BiSb5Te9 [Cm], sheet, 2 layers by PBE+D3(BJ) → calculated band gap 0.42 eV
ordered Si0.75Ge0.25O2 [P2] by HSE06 → calculated band gap 6.38 eV
HfZrO4 [Cmmm], (100) surface, 6.9 Å film by PBE → calculated band gap 3.94 eV
zirconium, (111)-cut slab, thickness ≈ 10 Å, Ta substituted for the outermost Zr by r2SCAN → calculated band gap 0.00 eV
niobium(IV) carbide (1 1 0) surface [F-43m], film thickness 13.7 Å by PBE → calculated band gap 0.00 eV [observed: bulk NbC (NaCl type, Fm-3m): band gap 0 eV (a metal, no gap)]
W4Re [R-3m] by r2SCAN → calculated band gap 0.00 eV
gallium orthophosphate (1 0 0) surface [I-4], film thickness 7.4 Å by PBE → calculated band gap 3.23 eV [observed: bulk GaPO4 (P3121): band gap 7.1 eV]
hexagonal lithium zinc antimonide (10-10) surface [P63mc], film thickness 15.5 Å by PBE+D3(BJ) → calculated band gap 0.34 eV
ordered Si0.125Ge0.875 [P-43m] by HSE06@PBE → calculated band gap 0.78 eV
ordered Mg0.5Zn0.5Se [P63mc] by HSE06 → calculated band gap 2.79 eV
InGaAl2N4 [Cm] by HSE06@PBE → calculated band gap 2.93 eV
Ga3P2As [Cmc21] by HSE06@PBE → calculated band gap 1.86 eV
SrBi3, (111)-cut slab, approximately 12 Å thick by PBE+D3(BJ) → calculated band gap 0.00 eV
Pd2BiSb (11-20) surface [P-6m2], film thickness 10.5 Å by PBE → calculated band gap 0.00 eV
ordered Mg0.2Zn0.8S (1 0 0) surface [I-4], film thickness 8.6 Å by PBEsol → calculated band gap 1.70 eV
Sc2CN (1 1 0) surface [P4/mmm], film thickness 4.6 Å by r2SCAN → calculated band gap 0.00 eV
rhombohedral bismuth iodide [R-3], two-dimensional (2D) nanosheet, 3 monolayers by PBEsol+D3(BJ) → calculated band gap 2.35 eV [observed: BiI3 (6-layer polytype, R-3): band gap 2.8 eV (film, 1 layer, scanning tunnelling spectroscopy)]
beta-gallium(II) selenide [P63/mmc], two-dimensional (2D) nanosheet, 3 monolayers by HSE06@PBE → calculated band gap 2.14 eV [observed: GaSe (P63/mmc): band gap 2.3 eV (film, 3 layers, 77 K, scanning tunnelling spectroscopy)]
cadmium indium selenide (1 0 1) surface [I-42m], film thickness 10.6 Å by HSE06@PBE → calculated band gap 1.78 eV [observed: bulk CdIn2Se4 (α, P-42m): band gap 1.55 eV (indirect, photoconductivity)]
Cs3Bi2AsF18 [P-3] by r2SCAN → calculated band gap 3.59 eV
RbLuOS (11-20) surface [R3m], film thickness 3.7 Å by HSE06@PBE → calculated band gap 3.82 eV
titanium monoboride (0 0 1) surface [Pnma], film thickness 4.5 Å by revPBE → calculated band gap 0.00 eV [observed: bulk TiB (Pnma): band gap 0 eV (a metal, no gap)]
Co2IrPtNi4Si8 [Pm] by PBEsol → calculated band gap 0.00 eV
In3P2As [Imm2] by PBEsol → calculated band gap 0.22 eV